DFT results

SnHf2 (space group #65)
functional: PBEsol
elastic Debye temperature: 250.8 K

AlIn3SbAs3 (space group #38)
functional: LDA
lowest optical phonon at the zone centre (negative if imaginary): 39.43 cm⁻¹

LaO (space group #217)
functional: r2SCAN
energy of formation: -3.0 eV/atom

rutile-type RuO2, +3% (110) biaxial strain, out-of-plane dimension fixed
functional: r2SCAN+SOC
density of states within about 0.2 eV of the Fermi level: 0.530 states/eV per atom
energy relative to the unstrained cell: 40.58 meV/atom
mean in-plane stress, positive in tension: 19.32 GPa

InB2As3 (space group #44)
functional: PBEsol
volume: 17 Å³/atom

LaAgCdSb2 (space group P3m1)
functional: LDA
remark: without LO-TO splitting
top optical phonon: 158 cm-1

Al5N2P2As (space group #160)
functional: HSE03
density of states within about 0.2 eV of the Fermi level: 0.025 states/eV per atom

L12 MnNi3, same cell size and shape as Ni3Pd
functional: LDA
lowest optical phonon at the zone centre (negative if imaginary): 198.1 cm⁻¹

Mg2C3 (space group #58), +4.5% shear deformation between [001] and [010]
functional: r2SCAN
lowest optical phonon at the zone centre (negative if imaginary): 111.2 cm⁻¹
mean electronic relative permittivity: 5.165
long-wavelength refractive index (mean over directions): 2.273

TlCl2Br (space group Cm), at 1.5 GPa
functional: r2SCAN+D3(BJ)
lowest optical phonon at the zone centre (negative if imaginary): 35.63 cm⁻¹

HgAlSc2 (space group #225), same cell size and shape as Sc2AlIn
functional: LDA
remark: without LO-TO splitting
top optical phonon: 260 cm-1

SnGeSi8 (space group #160)
functional: GFN1-xTB (tight binding)
volume: 23 Å³/atom

spinel MgV2O4 (space group Fd-3m), +1.6% uniaxial strain along [001]
functional: r2SCAN
remark: not the ground state
density of states within about 0.4 eV of the Fermi level: 0.502 states/eV per atom
spin polarisation near the Fermi level: 99.63 %
largest spin moment on one atom: 1.647 μB
energy relative to the unstrained cell: 0.509 meV/atom
uniaxial stress, positive in tension: 1.115 GPa
lab value: MgV2O4 (Fd-3m): ordered moment = 0.47 μB (for V, the component along c, at a low temperature, by neutron diffraction, on a single crystal)

PbHf3Ba4O12 (space group #123)
functional: M06-2X
calculated band gap: 5.5 eV

SnCa6S8 (space group #225)
functional: SCAN
calculated smallest direct gap: 1.506 eV

Ag3Rb3Sb2 (space group #166)
functional: DSH
calculated band gap: 2.1 eV

B2NP (space group #122), ε_biax = -2.4% in the (001) plane
functional: r2SCAN
lattice constant a: 4.017 Å
lattice constant c: 8.215 Å
density: 3.338 g/cm³
mean distance to the nearest neighbour: 1.694 Å
shortest distance from N to its first shell of neighbours: 1.625 Å
longest distance from N to its first shell of neighbours: 1.625 Å

ZnCd3O4 (space group #160)
functional: r2SCAN
energy of formation: -1.2 eV/atom

MgZnO2 (space group I41/amd), -2.25% biaxial strain in the (001) plane, other dimensions held
functional: G0W0+BSE
refractive index at 589 nm with excitons: 1.912

Cu2GeS2Te (space group #44), under uniaxial strain of -2% in the [010] direction
functional: r2SCAN
longest distance from Te to its first shell of neighbours: 2.622 Å
mean transverse strain: 0.532 %

GaZnTiAl (space group #47)
functional: r2SCAN
phonon-limited resistivity at 300 K: 7 μΩ cm

WTiHf (space group #74)
functional: HSE06
density of states within about 0.2 eV of the Fermi level: 1.307 states/eV per atom

SiTe2 (space group #122), under uniaxial strain of +0.8% in the [001] direction
functional: r2SCANh
calculated smallest direct gap: 2.273 eV

MgLa2ZrO6 (space group C2/m)
functional: PBEsol
mean electron mass: 2.19 m_e

Ir3Si (space group I4/mcm)
functional: rSCAN
energy of formation: -0.4 eV/atom
lab value: formation enthalpy = -36.7 kcal/mol (298 K)

FeAsO4 (space group #109)
functional: PET-OMat-S (machine-learned potential)
shear modulus (Hill average): 91.95 GPa
Young's modulus (Hill average): 207.5 GPa
elastic constant C11: 345.8 GPa
elastic constant C12: -90.25 GPa
elastic constant C13: 16.99 GPa
elastic constant C33: 258.4 GPa

AlCoMn2 (space group #216), ε_biax = -3% in the (110) plane
functional: PET-OMat-S+D3(BJ) (machine-learned potential)
lowest optical phonon at the zone centre (negative if imaginary): 247.3 cm⁻¹

RbLiMgCl4 (space group I4mm)
functional: optB88-vdW
mean electron mass: 0.47 m_e

AgTi2 (space group #139), under uniaxial strain of -1% in the [001] direction
functional: EAM (force field)
remark: without LO-TO splitting
top optical phonon: 244 cm-1

InScN2 (space group #12)
functional: LDA
calculated band gap: 1.4 eV

Al3Ga2As5 (space group #8)
functional: LDA
volume: 22 Å³/atom

SnCsH (space group #40), +2.25% shear deformation between [010] and [100]
functional: LDA
lowest optical phonon at the zone centre (negative if imaginary): 44.53 cm⁻¹